Simulation summary

* W3MoS2Se6 (Pm), -1.5% uniaxial strain along [010]: PBE+D3(BJ) longest W bond length in the first coordination shell 2.542 angstrom, average transverse strain 0.250 %
* orthorhombic chromium(III) vanadate (No. 65), -3% [001] uniaxial strain, lateral dimensions fixed: DFT (PBE) mean nearest-neighbor separation 1.897 angstrom, minimum first-shell distance around O 1.895 angstrom, longest O bond length in the first coordination shell 1.932 angstrom
* cubic sodium monoxide (No. 224): DFT-LDA cell volume per atom 19.7 Å^3/atom [expt.: Na2O (Fm-3m): volume = 14.25 Å³/atom (diffraction)]
* orthorhombic B4N3As (No. 44): DFT-LDA density of states within about 0.2 eV of the Fermi energy 0.050 states/eV per atom
* BiInSe2Te, two-dimensional (2D) nanosheet: DFT-LDA (remark: doubtful) electron affinity (EA) 5.33 eV
* monoclinic Al3In2As3Sb2 (No. 8): DFT (PBEsol) cell volume per atom 27.4 Å^3/atom
* monoclinic BiInTa2Se8 (No. 3): MACE-MPA-0+D3(BJ) (machine-learned potential) lowest optical-branch frequency at the BZ center (negative for an imaginary mode) -26.36 cm^-1
* trigonal Si2CGe (No. 156): DFT (PBE) density of states within about 0.4 eV of the Fermi energy 0.205 states/eV per atom
* RuCo3NiSi10 (Cm): vdW-DF-cx density of states within about 0.4 eV of the Fermi energy 0.351 states/eV per atom
* monoclinic LaScTa2O8 (No. 8), (001) plane strained biaxially by +1.5%, remaining dimensions unchanged: DFT (PBEsol) computed Eg 3.31 eV
* hexagonal CoPtSSe (No. 187): DFT (r2SCAN) (remark: not the ground state) density of states within about 0.4 eV of the Fermi energy 0.550 states/eV per atom, spin polarization P close to the Fermi level -6.45 %, largest local magnetic moment (spin contribution) 1.620 μB
* tetragonal TaNbCN (No. 123), +4.5% [001] uniaxial strain, lateral dimensions fixed: DFT (PBEsol) density of states within about 0.2 eV of the Fermi energy 0.407 states/eV per atom, ⟨vF⟩ 7.955 10⁵ m/s
* orthorhombic Ga3PAs2 (No. 44): PET-OMAD-S (machine-learned potential) cell volume per atom 21.8 Å^3/atom
* hexagonal platinum monosilicide (No. 186): DFT (PBE) cell volume per atom 19.6 Å^3/atom [expt.: PtSi (Pnma): volume = 14.79 Å³/atom (diffraction)]
* monoclinic NaLiTaNbO6 (No. 5): optB88-vdW cell volume per atom 13.1 Å^3/atom
* cubic Ca6AuSiN2 (No. 225): SCAN enthalpy of formation -0.86 eV atom⁻¹
* tetragonal Ti2PtAu (No. 123): RPBE density of states within about 0.2 eV of the Fermi energy 1.328 states/eV per atom
* monoclinic lithium metahafnate (No. 12): HSE06@PBE computed Eg 6.50 eV
* rock-salt SnTe (Fm-3m): DFT (r2SCAN) arithmetic mean of the Voigt and Reuss shear moduli 30.26 GPa, isotropic Young's modulus in the Voigt–Reuss–Hill (VRH) scheme 73.79 GPa, c11 126.0 GPa, c12 2.67 GPa, c44 17.97 GPa, Poisson's ratio (Voigt–Reuss–Hill average) 0.219 [expt.: shear modulus = 20.8 GPa (isotropic average of measured elastic constants), Young's modulus = 51.2 GPa (ultrasonic pulse echo), C11 = 112.5 GPa (298 K), C12 = 2.1 GPa (cubic, 293 K), C44 = 9.69 GPa (298 K), Poisson's ratio = 0.267 (isotropic average of measured elastic constants)]
* orthorhombic Pb2SbVO6 (No. 38), +1% [010] uniaxial strain: DFT (PBEsol) net magnetic moment μ 0.14 μB/atom
* trigonal MgGe2TiO5 (No. 156), in the MgGe2HfO5 lattice: rVV10 (remark: doubtful: the gap is so narrow that the bands may be crossed or inverted) computed Eg^dir 0.053 eV
* NiCd4 (I4/mmm): DFT (PBEsol) ρ 7.930 g/cm^3, mean nearest-neighbor separation 2.610 angstrom, unit-cell parameter a 4.248 angstrom, lattice parameter c 11.80 angstrom, mean distance d_avg of the 8 nearest atoms from the Cd site 2.892 angstrom
* rock-salt MnO (Fm-3m): DFT (PBE) (remark: not the ground state) density of states within about 0.2 eV of the Fermi energy 0.516 states/eV per atom, ⟨vF⟩ 4.256 10⁵ m/s, spin polarization P close to the Fermi level 32.44 %, largest local magnetic moment (spin contribution) 4.091 μB [expt.: ordered moment = 5 μB (for Mn, neutron diffraction)]
* hexagonal-diamond germanium, +3% [11-20] uniaxial strain, lateral dimensions fixed: Tersoff (force field) lowest optical-branch frequency at the BZ center (negative for an imaginary mode) 107.3 cm^-1